Simulation summary

compound & space group & system & functional & remark & result & experiment \\
\hline
Ruddlesden–Popper Sr$_{4}$Ti$_{3}$O$_{10}$ & - & Sb substitutional on Ti (Sb$_{Ti}$) & a hydrogen-like model (on r2SCAN's band mass) & a hydrogen-like estimate & donor transition level below the conduction band minimum 0.00 eV; deepest defect transition level, from the nearer of the VBM and CBM 0.00 eV & - \\
CsHg$_{5}$Cl$_{11}$ & C2/m & - & r2SCAN+rVV10 & - & volume 28 Å³ per atom & volume 28.81 Å³/atom (diffraction) \\
barium metasilicate & C2/c & - & r2SCAN & - & crystal elongation from the Wulff construction 1.43; flatness of the equilibrium crystal shape 1.08; Wulff area ratio A$_{hkl}$/A$_{total}$ for the dominant form 28 %; surface energy weighted by Wulff facet area fractions 0.663 J m⁻²; formation energy E$_{f}$ of 5 nm NPs -3.147 eV atom⁻¹; equilibrium crystal shape (ECS) sphericity Ψ 0.89 & - \\
In2S3 & I41/amd & - & HSE06 & - & computed fundamental gap including spin–orbit effects 1.87 eV & band gap 2.0 eV (beta, tetragonal, single crystal, optical absorption) \\
Ag$_{2}$ZnGeSeS$_{3}$ & Cm & - & r2SCAN+rVV10, without spin-orbit coupling, over all directions & - & effective mass of electrons 0.17 m_0 & - \\
TaAl$_{2}$ & I4$_{1}$/amd & (114) facet & r2SCAN & - & work function φ 4.5 eV & - \\
Tl$_{3}$S$_{4}$ & R$\bar{3}$m & (0001) facet & r2SCAN+rVV10 & - & surface energy 0.2 J m⁻² & - \\
HfTi$_{2}$Ge & P4$_{2}$/n & - & r2SCAN & - & density 7.93 g/cm³; formation energy with respect to competing phases 76 meV/atom; cohesive energy of the solid 5.39 eV atom⁻¹; Fermi-level density of states 0.54 per eV per atom & - \\